Calculated properties

r2SCAN+SOC gives Cd1 Hg1 S1 Te1 in P4/mmm a volume of 24.5 Å³/atom.

When unstrained LiO (P63/mmc) is measured, the optical gap is 3.0 eV (powder, 295 K, UV/Vis diffuse reflectance). PBE predicts that Föppl-structure dilithium peroxide (uniaxially strained by -0.8% along [112̄0]) has a computed smallest direct gap of 2.034 eV.

PBE+SOC predicts that C2 Ge1 Pb3 in P3m1 has an energy of formation of 1.19 eV/atom.

PBE gives Al2 As1 Ga1 Sb2 in Pm ([010]–[100] shear strain: +2.25%) a mean electron mass of 0.05 m_e.